crystal, symmetry, case, method, remark, result, experiment
Pb2HfTiO6, I4/m, -, DFT-r2SCAN, doubtful, hole mass (harmonic mean over directions) 0.682 m_e, -
filled skutterudite LaRu₄As₁₂, "Im3̄, #204", -, PET-OMAD-S (machine-learned potential), -, longitudinal speed of sound in a polycrystal 5.381 km/s; transverse speed of sound in a polycrystal 3.151 km/s; elastic Debye temperature 396.4 K, "Debye temperature 355 K (polycrystal, calorimetric, relaxation calorimetry)"
In2PAs, P3m1, -, GW (G₀W₀@PBE), -, calculated smallest direct gap 0.605 eV, -
Mo₄O₅, "I4/m, #87", -, DFT (LDA), doubtful: it includes the strain energy of another functional's geometry, formation energy -1.34 eV per atom, -
KAu₃S₂, "C2/m, #12", -, DFT-PBE, -, electron effective mass 0.37 electron masses, -
Al₅InTe₃Se₃, -, "2D form, ε_biax = +1% in plane", DFT-PBEsol, -, electron effective mass 0.29 electron masses, -
rock-salt TiN, Fm-3m, -0.5% uniaxial strain along [001], DFT-r2SCAN, -, lowest optical phonon at the zone centre (negative if imaginary) 517.2 cm⁻¹, -
rocksalt hafnium(III) nitride, -, fixed ScN cell, DFT-PBEsol, without LO-TO splitting, highest zone-center phonon 524 cm⁻¹, -
beta-quartz silicon(IV) oxide, -, under biaxial strain of -0.8% in the (112̄0) plane, HSE06@PBE, -, calculated band gap 7.42 eV, "unstrained SiO2 (amorphous, fused silica): band gap 9.0 eV (298 K)"
Sr₂ZrRuO₆, "C2/m, #12", under uniaxial strain of +1% in the [100] direction, DFT-PBE, -, longest distance from O to its first shell of neighbours 2.096 Å; mean transverse strain -0.298 %, -
beta-dimagnesium diphosphate, -, under biaxial strain of +1.6% in the (001) plane, PBE0@PBE, -, calculated smallest direct gap 8.323 eV, -
LiNbO3-type magnesium metastannate, -, under uniaxial strain of -3% in the [0001] direction, DFT-PBE, -, volume 11.6 Å³ per atom, -